Calculations on NbPt [Pnma] with HISS yield a volume of 16.3 Å³/atom. Calculations on MnCoPd2Cu8 [I4mm] (fixed MnCoPd2Ni8 cell) with r²SCAN yield a mean distance to the nearest neighbour of 2.494 Å and a mean distance from the Cu site to its 12 nearest neighbours of 2.519 Å. With r²SCAN, we obtain for Na2MgH4 [I4/mmm] a lowest optical phonon at the zone centre (negative if imaginary) of 106.6 cm⁻¹. With r²SCAN, we obtain for CeCoGeH [P4/nmm] a volume of 14.6 Å³/atom. Measurements on it find a volume of 15.78 Å³/atom (diffraction).